CaFe2O4-type BaLa2O4, nitrogen atom occupying an oxygen lattice site (N_{O}), site 4c at 0.29 0.25 0.82 by r2SCAN with HSE06 band edges => unpaired electrons (charge +3) 2, unpaired electrons (charge +2) 1, unpaired electrons (charge +1) 0.00, unpaired electrons (charge 0) 1, unpaired electrons (charge -1) 0.00
ScIr3B2 (10-10) surface in P6/mmm, no. 191, top layer a half-occupied layer of B, then ScIr by DFT (r2SCAN) => work function 4.96 eV
yttrium sulfide in Pnma, no. 62, iron atom occupying an yttrium lattice site (Fe_{Y}), site 4c at 0.01 0.25 0.19 by hybrid DFT (HSE06) => transition level above valence band (+2/0) 0.24 eV, transition level below conduction band (+2/0) 1.21 eV, transition level above valence band (0/-1) 0.54 eV, transition level below conduction band (0/-1) 0.92 eV
TlCuHfSe3 (011) surface in Cmcm, no. 63, top layer Cu, then Se, from the bulk band edges by DFT (r2SCAN) => ionization potential 4.90 eV
Ta3W (110) surface in P4/mmm, no. 123, top layer TaW, then 2 Ta by DFT (r2SCAN) => work function 3.85 eV
La2MoO6 in I4_1/acd, no. 142 by DFT (r2SCAN) => volume 15.0 Å³ per atom [measured: La2MoO6 (I-42m): volume 14.85 Å³/atom (diffraction)]
Tl3BSe3 in P2_1/m, no. 11, hydrogen interstitial (H_{i}) by r2SCAN+rVV10 with HSE06 band edges => transition level above valence band (+1/-1) 0.34 eV, transition level below conduction band (+1/-1) 0.89 eV
alpha-germanium telluride in R3m, no. 160, nitrogen atom occupying a tellurium lattice site (N_{Te}) by r2SCAN+rVV10 with HSE06 band edges => transition level above valence band (0/-1) 0.00 eV, transition level below conduction band (0/-1) 0.72 eV
Ba3Ge5 (001) surface in Cmcm, no. 63, top layer 2 Ba, then Ge and, on the other side, top layer Ge, then BaGe3 by DFT (r2SCAN) => mean surface energy 0.72 J/m², mean tensile surface stress averaged over directions 0.5 N/m
zinc oxide, titanium interstitial migration, wurtzite, charge state +4 by hybrid DFT (HSE06) (remark: In r2SCAN a form with the displaced host atom further from the guest, or the host further rearranged, lies up to 0.5 eV below the lowest compact form; this method missed its lab check) => migration barrier (within the (0 0 1) plane) 1.40 eV
AgVOF4 in P2_1/c, no. 14 by DFT (r2SCAN) => formation energy -2.47 eV per atom
Cu3TaTe3Se (10-11) surface in R3m, no. 160, top layer a half-occupied layer of Cu, then Te, from the bulk band edges by hybrid DFT (HSE06) => electron affinity 3.04 eV
Cu2Ga2Te3S in C2, no. 5, gallium-on-copper antisite defect (Ga_{Cu}) by hybrid DFT (HSE06) (remark: further charges may be stable) => transition level above valence band (+2/0) 0.79 eV, transition level below conduction band (+2/0) 0.69 eV
CsBi2Br7 (010) surface in P-1, no. 2, top layer Br, then Br and Cs, from the bulk band edges by hybrid DFT (HSE06) => ionization potential 7.23 eV
Zn2Te3O8 in C2/c, Sb on Te's site, site 8f at 0.14 0.2 0.05 by hybrid DFT (HSE06) => transition level above valence band (+1/-1) 1.63 eV, transition level below conduction band (+1/-1) 3.12 eV
Al2O3, Mg migration by the interstitial mechanism, corundum, charge +2 by hybrid DFT (HSE06) (remark: this method missed its lab check) => migration barrier (in all three dimensions) 2.51 eV
monoclinic gallium oxide, calcium atom occupying a gallium lattice site paired with a lithium interstitial (Ca_{Ga}–Li_{i}) by hybrid DFT (HSE06) => binding energy (positive if they attract) (Fermi level at the host's own trapped hole's level) 0.10 eV, binding energy (positive if they attract) (Fermi level at mid-gap) 0.58 eV, binding energy (positive if they attract) (Fermi level at the conduction band's bottom) 0.58 eV, binding energy (positive if they attract) (between neutral defects) 4.00 eV
SmBr3 in Cmcm, (001) surface, ending in Br over SmBr, from the bulk band edges by r2SCAN+rVV10 (remark: 4f levels left out) => electron affinity 4.30 eV
α-BaCu2Se2, nickel atom occupying a copper lattice site (Ni_{Cu}), site 4c at 0.08 0.25 0.46 by r2SCAN with HSE06 band edges => emission width at 300 K (hole capture at charge -1) 0.23 eV
K2LiGaF6 in Fm-3m, Li on Ga's site by r2SCAN with HSE06 band edges (remark: further charges may be stable) => zero phonon line (electron capture at charge -1) 4.78 eV, relaxation energy (electron capture at charge -1) 2.78 eV, mean phonon energy (electron capture at charge -1) 51 meV, lower bound on the Huang Rhys factor (electron capture at charge -1) 54.3, classical barrier to nonradiative capture (electron capture at charge -1) 0.36 eV, emission peak if radiative (electron capture at charge -1) 2.00 eV
calcium fluoride in Fm-3m, no. 225, hydrogen interstitial (H_{i}), in the growth that favours it most by r2SCAN with HSE06 band edges => formation energy with Fermi level in mid gap 1.96 eV
Ba6PdAg (0001) surface in P-31c, no. 163, top layer a half-occupied layer of Ag, then 3 Ba by DFT (r2SCAN) => tensile surface stress averaged over directions -0.1 N/m
HgCdTeS (0001) surface in R3m, no. 160, top layer a half-occupied layer of Hg, then Te by r2SCAN+rVV10 => work function 5.40 eV
ordered Mg0.5Zn0.5Te in I-42d, no. 122, vanadium atom occupying a magnesium lattice site by r2SCAN+rVV10 with HSE06 band edges => zero phonon line (electron capture at charge +1) 1.75 eV, relaxation energy (electron capture at charge +1) 0.28 eV, mean phonon energy (electron capture at charge +1) 19 meV, lower bound on the Huang Rhys factor (electron capture at charge +1) 15.1, classical barrier to nonradiative capture (electron capture at charge +1) 1.93 eV, emission peak if radiative (electron capture at charge +1) 1.47 eV